DFT results

BaMg2Au2 [I4/mmm] by r2SCAN+SOC -> mean atomic volume 25 Å3/atom
Cs2PdSe2 [Immm] by PBEsol -> mean atomic volume 31 Å3/atom
AgCuTl2S4 [I-42m], ε_biax = +3.6% in the (001) plane by HSE06 -> mean atomic volume 24 Å3/atom
Sc2MoGa3 [R-3m] by PET-OMAD-S (machine-learned potential) -> mean atomic volume 17 Å3/atom
MgCd2Hg2Te5 [Imm2] by HSE06 -> mean atomic volume 35 Å3/atom
Cs2SrCaI6 [Fm-3m] by PBEsol -> mean atomic volume 48 Å3/atom
Y2NbVO8 [I-4] by r2SCAN -> mean atomic volume 12 Å3/atom
CdHfSb [P4/nmm] by r2SCAN -> mean atomic volume 23 Å3/atom
Zr2Al [I4/mcm], [100] axis strained uniaxially by +4.5% by EAM (force field) -> mean atomic volume 21 Å3/atom
Ga2AlN3 [I-4m2] by PET-OMAD-S (machine-learned potential) -> mean atomic volume 11 Å3/atom
zinc-blende aluminium arsenide [F-43m], ε_biax = +0.75% in the (001) plane by SG4 -> mean atomic volume 23 Å3/atom [measured: unstrained AlAs (F-43m): volume = 22.67 Å³/atom (diffraction)]
Mn3Co4Ge [I4/mmm], ε_biax = +1.6% in the (100) plane by r2SCAN -> mean atomic volume 12 Å3/atom
Mn2OsSn [F-43m] by TM -> mean atomic volume 15 Å3/atom
Th3Te3H3IBr2 [Cm] by r2SCAN+rVV10 -> mean atomic volume 27 Å3/atom
Sc2SSe2 [Immm] by PET-MAD-S 1.6+D3(BJ) (machine-learned potential) -> mean atomic volume 23 Å3/atom
Rb2LaBiS4 [P2/m] by HSE06 -> mean atomic volume 30 Å3/atom
GeSi9 [I-4] by GFN1-xTB (tight binding) -> mean atomic volume 22 Å3/atom
Zr2SnS2Se4 [P3m1], [11-20] axis strained uniaxially by -1.2% by r2SCAN+D3(BJ) -> mean atomic volume 25 Å3/atom
SnCd4Se5 [I-4] by r2SCAN -> mean atomic volume 31 Å3/atom
HgBe3S2Te2 [R3m] by r2SCAN -> mean atomic volume 22 Å3/atom
orthorhombic platinum monogermanide, ε_biax = +1.5% in the (001) plane by HSE12s -> mean atomic volume 16 Å3/atom [measured: unstrained PtGe (Pnma): volume = 16.08 Å³/atom (diffraction)]
AgCd2GaS4 [I-42m] by MACE-MPA-0 (machine-learned potential) -> mean atomic volume 24 Å3/atom [measured: AgCd2GaS4 (Pmn21): volume = 23.30 Å³/atom (293 K, diffraction)]
PtTa2S4Se2 [C2/m] by HSE06+D3(BJ) -> mean atomic volume 19 Å3/atom
Be4Si3CN8 [C2], [001] axis strained uniaxially by -3.6% by r2SCAN -> mean atomic volume 8 Å3/atom
Ba2V2Se2OF2 [I4/mmm], [100] axis strained uniaxially by +1.5% by SevenNet-0 (machine-learned potential) (remark: not the ground state) -> mean atomic volume 21 Å3/atom
gallium orthoniobate (GaNbO4) [F-43m] by BEEF-vdW -> mean atomic volume 26 Å3/atom [measured: GaNbO4 (C2): volume = 12.59 Å³/atom (diffraction)]
Ta4CoSi [I422] by r2SCAN -> mean atomic volume 16 Å3/atom
TaNi2 [P6/mmm] by AM05 -> mean atomic volume 13 Å3/atom [measured: TaNi2 (I4/mmm): volume = 13.23 Å³/atom (diffraction)]
SiC [Imm2] by r2SCAN -> mean atomic volume 11 Å3/atom [measured: SiC (24-layer polytype, R3m): volume = 10.37 Å³/atom (diffraction)]
Ta2GeSi3 [Cm] by r2SCAN+SOC -> mean atomic volume 15 Å3/atom
Ge3P4 [Fd-3m] by PBEsol -> mean atomic volume 19 Å3/atom
A15 V3Pt by MS-PBEl -> mean atomic volume 14 Å3/atom [measured: volume = 13.95 Å³/atom (diffraction)]